- Ag (elemental silver) (Fm-3m, no. 225): BLYP volume 19 Å³ per atom [observed: volume = 16.87 Å³/atom (diffraction)]
- A15 V3Sn: rev-vdW-DF2 formation energy -0.1 eV per atom [observed: formation enthalpy = -66.9 kJ/mol (cubic, 298 K)]
- CaZn2 (Imma, no. 74): vdW-DF-cx elastic constant C33 74.4 GPa, elastic constant C44 23.6 GPa, elastic constant C66 17.9 GPa
- orthorhombic lanthanum orthoferrite: LAK lattice constant a 5.631 Å, lattice constant b 7.936 Å, lattice constant c 5.593 Å [observed: a = 5.555, b = 5.56, c = 7.851 Å (orthorhombic perovskite, 300 K, Pbnm setting, powder XRD, on the paper's own axes)]
- Na2SiO3 (sodium metasilicate) (Cmc21, no. 36): vdW-DF-cx formation energy -2.4 eV per atom [observed: formation enthalpy = -363 kcal/mol (298 K)]
- orthorhombic silicon disulfide (Ibam, no. 72): r2SCAN+rVV10 lattice constant a 5.537 Å, lattice constant b 9.543 Å, lattice constant c 5.524 Å [observed: a = 5.564 Å (structure determination, on the paper's own axes)]
- haydeeite (Cu3Mg(OH)6Cl2): BEEF-vdW lattice constant a 6.379 Å, lattice constant c 5.901 Å [observed: a = 6.273, c = 5.747 Å (293 K, diffraction)]
- CsNO3 (cesium nitrate) (P31, no. 144): PET-OMat (a learned potential that was trained on PBE), at its own relaxed structure and not DFT's volume 19 Å³ per atom [observed: volume = 18.00 Å³/atom (diffraction)]
- In4Se3 (Pnnm): rVV10 longitudinal speed of sound 3.03 km/s, transverse speed of sound 1.66 km/s, Debye temperature 176 K [observed: longitudinal speed of sound = 3.15 km/s (polycrystal, ultrasonic measurement), transverse speed of sound = 1.81 km/s (polycrystal, ultrasonic measurement), Debye temperature = 198 K (from elastic constants, ultrasonic pulse-echo)]
- Be (P63/mmc): DFT-r2SCAN isotropic shear modulus 167 GPa, isotropic Young's modulus 346 GPa, isotropic Poisson's ratio 0.0379, elastic constant C11 326 GPa, elastic constant C12 27.3 GPa, elastic constant C13 4.4 GPa [observed: shear modulus = 150 GPa (polycrystal), Young's modulus = 290 GPa (hcp), Poisson's ratio = 0.05 (hexagonal), C11 = 292 GPa (hexagonal, single crystal, 298 K, adiabatic), C12 = 26.8 GPa (single crystal, 300 K), C13 = 14 GPa (single crystal, 298 K, adiabatic)]
- L12 ScPt3 (Pm-3m, no. 221): rVV10 volume 17 Å³ per atom [observed: volume = 15.45 Å³/atom (diffraction)]
- AsI3 (arsenic(III) iodide) (R-3, no. 148): HSE06+D3 calculated least direct gap 2.84 eV
- rock-salt tin(II) telluride, single point on the r2SCAN geometry: B3LYP calculated least direct gap 0.76 eV [observed: band gap = 0.3 eV (NaCl type)]
- PbFeO(BO3) (Pnma, no. 62): DFT-r2SCAN bulk modulus 68 GPa
- RbPb2Cl5 (P21/c, no. 14): vdW-DF2 formation energy -1.7 eV per atom
- D022 VPt3 (I4/mmm, no. 139): DFT-PBE lattice constant a 3.887 Å, lattice constant c 7.922 Å [observed: a = 3.839, c = 7.796 Å (diffraction)]
- TiAu2 (I4/mmm, no. 139): vdW-DF-cx formation energy -0.5 eV per atom
- CrF2 (chromium difluoride) (P21/c, no. 14): vdW-DF2 lattice constant a 3.692 Å, lattice constant b 4.768 Å, lattice constant c 5.607 Å, cell angle β 121.18 degrees [observed: a = 3.513, b = 4.713, c = 5.565 Å (293 K, powder XRD, on the paper's own axes)]
- C15 NbCo2: r2SCAN+D4 volume 13 Å³ per atom [observed: volume = 12.95 Å³/atom (diffraction)]
- Sr2Nb2O7 (strontium pyroniobate) (Cmc21, no. 36): B3LYP formation energy -3.2 eV per atom
- LuCo3 (R-3m, no. 166): DFT-PBE volume 14 Å³ per atom
- Ba4Ru3O10 (Cmce, no. 64): HSEsol lattice constant a 5.712 Å, lattice constant b 13.095 Å, lattice constant c 12.908 Å [observed: a = 5.776, b = 13.271, c = 13.083 Å (single crystal, 295 K, single-crystal X-ray diffraction, on the paper's own axes)]
- CsLaP4O12 (P21, no. 4): PBE0 volume 17 Å³ per atom [observed: volume = 16.23 Å³/atom (293 K, diffraction)]
- rock-salt calcium telluride (Fm-3m, no. 225), structure from r2SCAN with the rVV10 vdW correction: PBE0 calculated band gap 2.9 eV [observed: optical gap = 4.1 eV]
- tetragonal iron(II) telluride: AM05 (remark: in its own antiferromagnetic order) net magnetic moment 0.0 μB per atom
- L21 Ni2TiIn: r2SCAN+D4 net magnetic moment 0.0 μB per atom
- KIO4 (potassium periodate) (I41/a, no. 88): BLYP calculated least direct gap 2.25 eV
- La5Ge3 (P63/mcm): DFT-PBE lattice constant a 9.027 Å, lattice constant c 6.938 Å [observed: a = 8.941, c = 6.878 Å]
- Zr2Co (I4/mcm): BEEF-vdW, with its ensemble's spread formation energy -0.2 eV per atom [observed: formation enthalpy = -79.19 kJ/mol (298 K, direct synthesis calorimetry)]
- C40 tantalum disilicide: AM05 lattice constant a 4.746 Å, lattice constant c 6.551 Å [observed: a = 4.784, c = 6.57 Å (hexagonal)]
- BaMgF4 (barium magnesium fluoride) (Cmc21, no. 36): LAK formation energy -4.1 eV per atom
- scheelite SrWO4 (I41/a): DFT (LDA) electronic permittivity 3.76